## hexagonal niobium diboride, Au replacing Nb, 1 in 8
WC results
remark: doubtful: it includes the strain energy of another functional's geometry
substitutional energy: 5.8 eV

## Mn$_{4}$AlSnC$_{2}$(11$\bar{2}$0) surface (#187), 4.4 Å film
DFT (PBEsol) results
remark: not the ground state
net spin moment: 1.0 μB/atom

## Ga$_{2}$AsSb (#31)
HISS results
computed bandgap: 0.9 eV
measured: GaAs0.5Sb0.5 (alloy, F-43m): band gap 0.81 eV

## Cr3Si-type Mo$_{3}$Pt, Bi replacing Pt, 1 in 8
hybrid DFT (HSE06) results
mean density of states in a window of roughly ±0.4 eV centred on E$_{F}$: 0.736 states/eV per atom

## Cs$_{2}$AgNbS$_{4}$(010) surface (#70), 10.6 Å film
DFT (r2SCAN) results
surface energy σ: 0.2 J/m2

## Bi3SeS3 (P21/m)
DFT (r2SCAN) results
mean density of states in a window of roughly ±0.4 eV centred on E$_{F}$: 0.257 states/eV per atom

## alpha-CTa2 (P-3m1), (11-20) surface, 4.6 Å film
DFT (PBEsol) results
mean density of states in a window of roughly ±0.2 eV centred on E$_{F}$: 0.765 states/eV per atom

## Cu$_{2}$CdSiS$_{3}$Se(010) surface (#8), 11.6 Å film
r²SCAN+D3(BJ)-ATM results
IP: 5.7 eV

## Au$_{3}$Ag$_{2}$(110) surface (#139), 8.1 Å film
DFT (r2SCAN) results
work function Φ: 4.6 eV

## Lu$_{3}$ScH$_{4}$O$_{4}$Se$_{4}$ (#8)
B3PW91 results
remark: doubtful: it includes the strain energy of another functional's geometry
mixing energy relative to LuHOSe and ScHOSe in the P21/m structure: 3.935 meV per atom

## Mo$_{2}$C (dimolybdenum carbide) (#162)
HISS results
mean density of states in a window of roughly ±0.2 eV centred on E$_{F}$: 0.485 states/eV per atom

## Hf3TiSe8 (R-3m), sheet, 2 layers
vdW-DF3-opt1 results
IP: 5.5 eV

## YS$_{2}$ (yttrium disulfide) (#14)
DFT (r2SCAN) results
effective mass of electrons: 0.39 m0

## MgZn$_{5}$Ge$_{3}$O$_{12}$ (#1)
DFT (r2SCAN) results
ε$_{s}$: 7

## V$_{2}$NAs(11$\bar{2}$0) surface (#194), 7.6 Å film
r²SCAN+rVV10 results
remark: doubtful: it includes the strain energy of another functional's geometry
surface energy σ: 1.9 J/m2

## ZrPt$_{7}$Ge$_{2}$(100) surface (#139), 4.0 Å film
hybrid DFT (HSE06) results
mean density of states in a window of roughly ±0.2 eV centred on E$_{F}$: 0.448 states/eV per atom

## Sr$_{2}$PtZn$_{7}$ (#115), neutral Zn monovacancy (site 5 of 5), 30-atom cell, from the pure elements
DFT (r2SCAN) results
formation energy: 0.5 eV

## chalcostibite copper antimony disulfide
DFT (r2SCAN) results
lattice parameter a: 6.082 Å
lattice parameter b: 3.793 Å
lattice constant c: 14.56 Å
measured: a = 6.018, b = 3.796, c = 14.495 Å (diffraction, on the paper's own axes)

## coulsonite (FeV$_{2}$O$_{4}$), Ti replacing vanadium, 1 in 8
HISS results
net spin magnetisation per cell: 1 μ_B
largest atomic spin magnetic moment: 3.392 μ_B

## SnGe$_{4}$S$_{2}$Se$_{3}$(11$\bar{2}$0) surface (#160), 3.9 Å film
DFT (r2SCAN) results
IP: 5.1 eV

## W3MoC4 (P-6m2)
hybrid DFT (HSE06) results
remark: doubtful: it includes the strain energy of another functional's geometry
ΔH$_{f}$: -0.2 eV/atom

## Ti$_{6}$Bi$_{2}$P(10$\bar{1}$0) surface (#189), 12.5 Å film
DFT (PBEsol) results
work function Φ: 4.0 eV

## NiAl$_{2}$O$_{4}$ (nickel aluminate) (#141), H replacing O, 1 in 16
DFT (r2SCAN) results
remark: doubtful: the run may have ended in a false, metastable or unconverged electronic or spin state
substitutional energy: 3.6 eV

## LaScNi$_{2}$Sn$_{2}$(10$\bar{1}$0) surface (#164), 3.8 Å film
hybrid DFT (HSE06) results
work function Φ: 4.2 eV

## Fr$_{2}$MoOCl$_{5}$ (#107), neutral O monovacancy, 36-atom cell, from the pure elements
hybrid DFT (HSE06) results
remark: doubtful: it includes the strain energy of another functional's geometry
formation energy: 2.8 eV

## Y3GeTe2 (Immm), neutral Te vacancy, 30-atom cell, from the pure elements
MACE-MPA-0 (machine-learned potential) results
formation energy: 3.8 eV

## IrCoGe$_{4}$(101) surface (#123), 6.6 Å film
BLYP results
mean density of states in a window of roughly ±0.2 eV centred on E$_{F}$: 0.547 states/eV per atom

## AlGe13C2 (Cm), middle pair
PET-MAD-S 1.6 (machine-learned potential) results
defect–defect interaction energy (negative if attractive): 0.062 eV

## Bi2AsS2 (C2/m), (010) surface, 4.0 Å film
hybrid DFT (HSE06) results
mean nearest-neighbour distance: 2.525 Å
geometric slab thickness excluding atomic radii: 2.448 Å
min. internuclear distance: 2.471 Å

## Ti$_{2}$FeIr$_{2}$PdGa$_{2}$ (#115)
MACE-MPA-0 (machine-learned potential) results
cell volume per atom: 14 Å^3/atom

## AlGaS$_{2}$I$_{2}$ (#7)
r²SCAN+D3(BJ) results
ΔH$_{f}$: -1.0 eV/atom

## Ir3Co (R-3m)
MGGAC results
computed bandgap: 0.0 eV